Within r²SCAN, AgLaSi2 [Cmcm] is found to have an rms group velocity of electrons at the Fermi energy of 6.18 10⁵ m/s, a Drude plasma frequency for E ∥ a of 3.32 eV, an intraband plasma frequency for b-axis polarisation of 3.41 eV and an ω_p,c of 4.03 eV.
Within r²SCAN, the (10-1) surface of La2NiRhO6 [P21/c] is found to have a surface formation energy of 1.37 J m-2.
GaSb was studied in AMSET without the carriers' screening of phonons (r2SCAN's bands fitted to HSE06's, with spin-orbit coupling), where its AMSET-predicted Seebeck coefficient α at 900 K for 10¹⁹ cm⁻³ electron doping equals -308 uV/K and its relative contribution of polar optical phonons to electron scattering in the pure crystal at 900 K equals 48 %.
SrCrReO6 [P312] was studied in r²SCAN, where its theoretical energy gap equals 1.02 eV.
Within r2SCAN+rVV10, TlSeS [C2] is found to have a formation energy of -0.21 eV/atom.
Ni3Ta2Si [P63/mmc] (wavelength: 633, thickness: 10) was studied in GGA-PBEsol, where its mean absorption cross section per unit volume of a small sphere in water at wavelengths from 400 to 700 nm equals 13.5 μm² per μm³, its mean absorption cross section per unit volume of a small sphere in water at wavelengths from 700 to 1350 nm equals 4.4 μm² per μm³ and its average interband ε_2 from 800 to 2500 nm equals 45.0.
HgMgSi2P4 [I-4] was studied in r²SCAN, where its κ_L along the highest-κ direction at 300 K (r2SCAN, BTE) equals 7.28 W m⁻¹ K⁻¹ and its lattice thermal conductivity enhancement on isotopic purification at 300 K (r2SCAN) equals 1.3 %.
Within r²SCAN, Ni7Co3 [C2/m] is found to have a net spin moment of 1.08 μ_B/atom.
Ti3S [Cmcm] was studied in r²SCAN, where its formation energy equals -0.92 eV/atom.
Within r²SCAN, MgCdZn2Te4 [I-4] is found to have a net spin moment of 0.00 μ_B/atom.
SnBeAg2S4 [I-4] was studied in r²SCAN, where its r2SCAN-calculated ε_inf equals 6.66.
TaTi3C4 [Pm-3m] was studied in phonons alone in r2SCAN, at 300 K, where its electronic mean free path ℓ at T = 300 K calculated with r²SCAN equals 9.7 nm.
Within HSE, CdP4 [P21/c] is found to have a theoretical minimum direct band gap of 1.12 eV. Measurements on it find a band gap of 0.91 eV.
Within r²SCAN, C14 Laves phase Ru2Tm is found to have a formation energy of -0.41 eV/atom.
Zn3ErP3 [P63/mmc] was studied in r²SCAN (remark: 4f moments left out), where its net spin moment equals 0.00 μ_B/atom.
Within the bands' velocities (r2SCAN, with PBEsol's spin-orbit correction), GaZn2Pt [P63/mmc] is found to have an unscreened plasma frequency ω_p from the r²SCAN functional of 5.93 eV.
Within r²SCAN, the (001) surface of BiAuO2 [P21/m] is found to have an ionisation energy of 4.94 eV.
Pd5La [P6/mmm] was studied in r²SCAN, where its relative width of the superconducting gap distribution on the Fermi surface in r2SCAN, with any spin-orbit coupling correction equals 77 %, its clean-limit London penetration depth (r2SCAN, with any spin-orbit correction) equals 64 nm, its intrinsic coherence length ξ_0 (r²SCAN, SOC-corrected where applicable) equals 109 nm, its twice the first moment of the Eliashberg function α²F(ω) equals 79.6 meV² and its Allen-Dynes logarithmic average frequency ω_ln (r2SCAN, any SOC correction included) equals 8.1 meV.
In5CuS8 [C2] was studied in r2SCAN+rVV10, where its shear modulus equals 19 GPa and its E-modulus equals 48 GPa.
Nd4B4O11F2 [C2/c] was studied in r2SCAN+rVV10, where its mean atomic volume equals 10.8 Å^3/atom.
Within r²SCAN, a (010)-oriented Al2GaK4Si3O12Br surface [Cc] (remark: may be polar) is found to have a surface formation energy of 1.44 J m-2.
Within r²SCAN, NbSbO5 [C2/c] is found to have a formation energy of -2.16 eV/atom.
Within r²SCAN, MnCoB3 [Cmcm] is found to have a shear modulus of 165 GPa and an E-modulus of 404 GPa.
Within r²SCAN, a (110)-oriented Ti4SiC2 surface [Cmcm] is found to have a WF of 3.88 eV.
Within phonons alone in r2SCAN, at 300 K, C15 LaMg2 [Fd-3m] is found to have an electronic mean free path ℓ at T = 300 K calculated with r²SCAN of 3.7 nm.
Within r2SCAN, intrinsic part, bands filled at 300 K, NaRhTe2 [P-3m1] is found to have a SHC for spin along the spin-current direction (r2SCAN) of 10 ħ/e S/cm and a r2SCAN SHC of -2 ħ/e S/cm.
Zr2Sc6O [P-3m1] was studied in r²SCAN, where its crystallographic density D_x equals 4.03 g cm⁻³, its decomposition energy (negative if stable) equals 35 meV per atom, its energy of cohesion equals 4.95 eV/atom and its electronic DOS g(E_F) equals 0.83 per eV per atom.
SnSb2Te4 [R-3m] was studied in HSE, where its theoretical minimum direct band gap equals 0.25 eV.
Ni2SiO4 [Fd-3m] was studied in r2SCAN+U, where its formation energy equals -2.05 eV/atom. When Ni2SiO4 (Fd-3m) is measured, the formation enthalpy is -328 kcal/mol (spinel, 298 K).
Be2TeSe [I-42d] was studied in r2SCAN+rVV10, where its theoretical energy gap equals 2.55 eV.
Within r²SCAN, a (001)-oriented As2S5 surface [Fdd2] (remark: may be polar) is found to have a surface formation energy of 0.19 J m-2.
Within r2SCAN+rVV10, Zn2Ni4Y3 [Amm2] is found to have a net spin moment of 0.00 μ_B/atom.